iron thiogallate (FeGa2S4) (P-42m), at the lattice parameters of FeGa2Se4 by optB88-vdW -> magnetic moment per atom 0.57 μB per atom
YMn2O6 (P-31m) by BLYP -> magnetic moment per atom 0.56 μB per atom
BaIrPdO6 (P312), (0001) biaxial strain, ε = -1.6% by BLYP -> magnetic moment per atom 0.33 μB per atom
dicobalt silicide (Co2Si) (Fm-3m), under biaxial strain of +2% in the (001) plane, other dimensions fixed by PBEsol -> magnetic moment per atom 0.19 μB per atom
WVTe4 (P-6m2) by revTPSS -> magnetic moment per atom 0.16 μB per atom
Mg5TiSn2 (C222) by HSE06 -> magnetic moment per atom 0.20 μB per atom
YMnPb (P63/mmc), at the lattice parameters of ScMnPb by MS-PBEl -> magnetic moment per atom 1.08 μB per atom
tetragonal perovskite SRO (I4/mcm), (110) biaxial strain, ε = +0.5% by HSE06 -> magnetic moment per atom 0.40 μB per atom [experimental value: unstrained SrRuO3 (perovskite): saturation moment per atom = 0.32 μB (approximate, ground state)]
gadolinium vanadate (GdVO4) (P4/nbm) by optB86b-vdW+U+SOC -> magnetic moment per atom 1.16 μB per atom
inverse Heusler Fe2CoSi (F-43m), (001) biaxial strain, ε = +1.5% by LDA -> magnetic moment per atom 1.17 μB per atom [experimental value: unstrained Fe2CoSi (F-43m): saturation moment per atom = 1.3 μB (polycrystal, 1.8 K, SQUID magnetometry)]
MoFe2AlN (P4/mmm) by r²SCAN+SOC -> magnetic moment per atom 0.81 μB per atom
VTi2Se6 (R-3) by r²SCAN+D3(BJ)-ATM -> magnetic moment per atom 0.13 μB per atom